- cubic perovskite BaSnO3, Sc atom occupying a Ba lattice site (ScBa), with 14.3% scandium: HSE computed max. energy gap near E_F 2.388 eV, computed electronic gap between occupied and empty levels 0.000 eV; vs experiment: undoped BaSnO3 (cubic perovskite, Pm-3m): band gap = 2.95 eV (single crystal, optical transmission)
- Ba2NbO4(001) slab (I4/mmm), 13.2-Å-thick slab: optPBE-vdW electron work function 2.43 eV
- ordered Hf0.5Zr0.5Cr2 (F-43m), vanadium atom occupying a Cr lattice site, 1 out of 16: BEEF-vdW substitution energy 0.02 eV
- mitrofanovite Pt3Te4 (R-3m), Mo substituting for Pt (next to 3 Pt and 3 Te), 1 in 12: HSE electronic DOS in a window of about ±0.4 eV centered on the Fermi energy 0.266 states/eV per atom
- Ti2Ge(001) slab (I4/mmm), 14.3-Å-thick slab: LDA (VWN) electronic DOS in a window of about ±0.2 eV centered on the Fermi energy 1.203 states/eV per atom
- CsHSe, slab cut parallel to the (100) plane, film thickness ~10 Å, plane indexed on the ordered lattice, Na replacing the outermost Cs atoms: HISS+SOC computed direct band gap 3.824 eV
- Sc6Sn2N (Fm-3m), (111) surface, 15.4 Å film: r2SCAN+D3(BJ)-ATM electronic DOS in a window of about ±0.2 eV centered on the Fermi energy 1.159 states/eV per atom
- ordered Sn0.5GeSi0.5Pb (Cm): r²SCAN average distance from Ge to its 4 nearest neighbors 2.638 angstrom, average distance from Pb to its 4 nearest neighbors 2.793 angstrom
- Sn3Ge2Si(100) slab (I-4m2), H-terminated 6.5 Å slab: r2SCAN+D3(BJ) surface energy referenced to the bulk and molecular H2 0.474 J m-2
- NbWMo4(010) slab (Cmm2), 11.2-Å-thick slab: r²SCAN mean NN distance 2.687 angstrom, film thickness t from the outermost nuclear positions 9.143 angstrom, minimum distance between any two atoms 2.647 angstrom
- ordered Sr0.5Ca0.5CuF4 (I-4), neutral native Cu interstitial (Cu_i), 24-atom simulation cell: r2SCAN+D3(BJ) M_tot per cell 3 μB, highest spin magnetic moment among all atomic sites 0.688 μB
- ordered In0.75Ga0.125Al0.125N (Cm), neutral In-site vacancy (VIn) (site 2 of 6), 32-atom simulation cell, with respect to the elemental phases: LDA (remark: doubtful: it includes the strain energy of another functional's geometry) E_form 6.52 eV
- Li5CuO4 (P-1): r²SCAN computed energy band gap 1.34 eV
- Ti6CBi2(101) slab (I4/mmm), 14.5-Å-thick slab: SOGGA (remark: doubtful: it includes the strain energy of another functional's geometry) specific surface energy 1.40 J m-2
- La3Y2LuO9 (P3m1), neutral O vacancy (next to 6 La), 45-atom cell: r²SCAN computed max. energy gap near E_F 2.932 eV, computed electronic gap between occupied and empty levels 1.073 eV
- Sn3ZnO4 (Amm2), two-dimensional (2D) nanosheet, 3 ML: optB86b-vdW+U (remark: doubtful) conduction band minimum below the vacuum level 3.05 eV
- AlSBr (C2/m): LDA computed max. energy gap near E_F 2.846 eV, computed electronic gap between occupied and empty levels 2.846 eV
- NbWRuCo5 (Pmm2): r2SCAN+SOC electronic DOS in a window of about ±0.4 eV centered on the Fermi energy 0.802 states/eV per atom
- Mg3Pd4Al (I4/mmm), neutral Al-on-Pd antisite, 32-atom cell, from the pure elements: GGA-PBEsol E_form 1.40 eV
- MgIr4(110) slab (I4/m), 17.2-Å-thick slab: HSEsol electron work function 5.26 eV
- In2Al2PSb3 (Pm), Ge substituting for Sb (site 1 of 3), 1 in 12: HSE (remark: doubtful) substitution energy 0.70 eV
- W4Mo3 (R3m): GGA-PBEsol lowest zone-centre optic mode frequency (negative when imaginary) 140.3 cm⁻¹
- Pt2BiSe3 (R-3m), In atom occupying a Bi lattice site (InBi), 1 out of 4: OFR2 (remark: doubtful: it includes the strain energy of another functional's geometry) substitution energy -0.59 eV
- Cd6HgS5Se2 (R3m): HSE computed max. energy gap near E_F 1.000 eV, computed electronic gap between occupied and empty levels 1.000 eV
- WP2 (C2/m), N atom occupying a P lattice site (NP) (6-fold site), 1 out of 24: GGA-PBEsol substitution energy 1.74 eV
- Mo4AlS8 (I-4m2): r²SCAN volume 18.0 A^3/atom; vs experiment: Mo4AlS8 (F-43m): volume = 17.65 Å³/atom (diffraction)
- CaCuPtGe2 (I-4m2), neutral Pt-on-Ge antisite defect (PtGe), 25-atom simulation cell, with respect to the elemental phases: GGA-PBEsol E_form 0.33 eV
- AgGaTe2 (P-4m2), neutral native Ga interstitial (Ga_i), 32-atom simulation cell, with respect to the elemental phases: PET-OMat-S (machine-learned potential) E_form 0.87 eV
- GeSb4STe6 (P-3m1), Cd atom occupying a Sb lattice site (CdSb) (next to 6 Te), 1 out of 16: LDA computed max. energy gap near E_F 0.363 eV, computed electronic gap between occupied and empty levels 0.000 eV
- TiMo (Pmmn): r²SCAN electronic DOS in a window of about ±0.2 eV centered on the Fermi energy 0.893 states/eV per atom
- Cu2Sb2Se5 (C2/m), two-dimensional (2D) nanosheet, 2 ML: PBEsol+D3(BJ) electron work function 5.43 eV
- HfMn8Al3 (P3m1), In atom occupying an Al lattice site (InAl) (next to 3 Al, 1 Hf and 12 Mn), 1 out of 9: PET-OMat-S (machine-learned potential) substitution energy 1.22 eV